Crystal	Space group	System	measured	Method	Remark	Result
Al1 As3 Ga2	Imm2	under biaxial strain of -2% in the (001) plane	-	PBEsol	-	unit-cell parameter a 3.933 Å; b-axis length 11.79 Å; c-axis lattice parameter 5.766 Å; ρ_calc 4.860 g/cc; average nearest-neighbor distance ⟨d_NN⟩ 2.435 Å; d_min(Al–first shell) 2.439 Å
N5 Nb2 Ta2 Ti1	I4/mmm	-	-	PBEsol+SOC	-	computed energy band gap 0.00 eV
Br1 Mg2 P1	R3m	under biaxial strain of -3% in the (11-20) plane	-	HSE06@PBE	-	computed energy band gap 1.03 eV
Nb2 O5	P2/m	-	band gap = 3.1 eV (monoclinic, powder, diffuse reflectance spectroscopy)	r2SCAN	-	computed energy band gap 2.08 eV
BaSrF2Cl2	Imma	+0.5% uniaxial strain along [010]	-	PBE	-	electron effective mass 0.59 m_e
NbW2CN2	P3m1	at 2 GPa	-	PBE	-	DOS near E_F (about ±0.4 eV) 0.517 states/eV per atom
Pb2ZrSnO6	P4mm	-	-	PBEsol	-	electron effective mass 0.34 m_e
Al3 As1 P2	P3m1	-	-	r2SCAN	-	hole conductivity effective mass (directional harmonic mean) 0.331 m_e
orthorhombic MgGeN2	Pna21	-3% biaxial strain in the (001) plane	-	LDA	-	electron effective mass 0.28 m_e
C1 Si3 Sn4	Pm	-	-	revTPSS	-	mean atomic volume 21.5 A^3/atom
Bi1 Cl2 Cu1 S1	Cmcm	-	-	r²SCAN+D3(BJ)	-	electron effective mass 0.46 m_e
Pd2NiGe2Si	P-4m2	-	-	SevenNet-l3i5 (machine-learned potential)	without LO-TO splitting	highest Γ-point phonon frequency 327 cm^-1
W2SnS6	P3m1	-	-	r²SCAN+rVV10	doubtful: it includes the strain energy of another functional's geometry	ΔH_f -0.63 eV/atom
H1 Li1 Nb2 O6	R3	P = 3 GPa	-	PBE	-	hole conductivity effective mass (directional harmonic mean) 1.698 m_e
clinopyroxene MgGeO3	-	P = 6 GPa	MgGeO3 (C2/c) at ambient pressure: volume = 10.88 Å³/atom (293 K, diffraction)	PET-MAD-S 1.6+D3(BJ) (machine-learned potential)	-	mean atomic volume 10.3 A^3/atom
Hf1 O6 Sn1 Sr2	I4/m	-1.5% biaxial (001) strain at constant perpendicular cell length	-	SevenNet-0 (machine-learned potential)	-	E_strained − E_unstrained 6.268 meV/atom; average in-plane stress (σ_xx + σ_yy)/2 (tensile > 0) -4.995 GPa
Ta	Im-3m	+4.5% biaxial strain in the (110) plane	unstrained Ta (Im-3m): band gap = 0 eV (a metal, no gap)	PBEsol+SOC	-	computed energy band gap 0.00 eV
ordered In0.5Sc0.5N	P3m1	P = 3 GPa	-	PBEsol	-	min. optical phonon freq. at Γ (imag. as negative) 122.2 cm^-1; ⟨ε_∞⟩ 6.882
In	Im-3m	-	-	PBEsol	-	DOS near E_F (about ±0.2 eV) 0.464 states/eV per atom; average Fermi velocity 15.00 10⁵ m/s
Al3 Cu1 In2 O8	Cm	-	-	PBE	-	computed energy band gap 0.00 eV
wurtzite AlN	P6_3mc	with the lattice vectors of GaN	unstrained AlN (P63mc): electronic permittivity = 4.6; unstrained AlN (wurtzite, P63mc): refractive index = 2.1 (at 555 nm, 300 K)	LDA	-	⟨ε_∞⟩ 4.714; static refractive index n(0) averaged over directions 2.171; linear birefringence (e-ray index minus o-ray index) 0.057
ordered Mg0.2Zn0.8S0.8Se0.2	R3m	-	-	PBEsol	-	hole conductivity effective mass (directional harmonic mean) 0.418 m_e
ordered Ba0.5Sr0.5TaO3	Amm2	P = 16 GPa	-	PBE	-	mean atomic volume 12.5 A^3/atom
YScIn2N4	Cm	-	-	r2SCAN	-	ΔH_f -1.01 eV/atom
Ge2 La1 O8 Ta1	I-4m2	-	-	SevenNet-l3i5 (machine-learned potential)	-	B_0 162 GPa
Al2 Bi1 Sb1	P4mm	-	-	PBE+D3(BJ)	-	B_0 31 GPa
ordered Mg0.5Cd0.25Zn0.25O	P4/mmm	under biaxial strain of -2% in the (110) plane	-	PBEsol	-	unit-cell parameter a 4.394 Å; c-axis lattice parameter 4.314 Å; ρ_calc 5.792 g/cc; average nearest-neighbor distance ⟨d_NN⟩ 2.157 Å; d_min(Mg–first shell) 2.157 Å; longest center-to-vertex distance in the Mg coordination polyhedron 2.197 Å
ordered HgS0.625Se0.375	P3m1	-	-	vdW-DF-cx	-	computed energy band gap 0.00 eV
O6 Sr3 W1	R-3	with the lattice vectors of Ca3WO6	-	rSCAN	-	hole conductivity effective mass (directional harmonic mean) 3.280 m_e
H2 Yb1	Pnma	uniaxially strained by +2% along [100], zero transverse strain	-	PBEsol	-	static dielectric constant ε_0 9.3
ordered MgGe0.5Si0.5O3	Cc	-	-	r2SCAN	-	computed energy band gap 4.32 eV
In5Ga3Te8	C2	-	-	SCAN	doubtful: it includes the strain energy of another functional's geometry	ΔH_f -0.26 eV/atom